hexagonal SnIrSc in #189 was studied in r2SCAN, where its atomic volume equals 18.8 Å³/atom.
monoclinic Mn$_2$NH$_2$ in #12 was studied in r2SCAN, where its atomic volume equals 8.0 Å³/atom.
Within LDA, Th7Hg3 in P63mc is found to have an atomic volume of 28.9 Å³/atom.
Within r2SCAN, hexagonal Sn$_4$Au$_2$PdLi in #186 is found to have an atomic volume of 22.0 Å³/atom.
ThTi2H6 in R3, rhombohedral was studied in r2SCAN, where its atomic volume equals 9.0 Å³/atom.
Within r2SCAN, tetragonal Nb$_3$Si in #82 is found to have an atomic volume of 17.0 Å³/atom. When Nb3Si (Pm-3m) is measured, the volume is 18.79 Å³/atom (diffraction).
Within r2SCAN, cubic EuSr$_3$O$_4$ in #221 is found to have an atomic volume of 17.0 Å³/atom.
triple perovskite Nb$_2$CoBa$_3$O$_9$ was studied in r2SCAN, where its atomic volume equals 13.7 Å³/atom.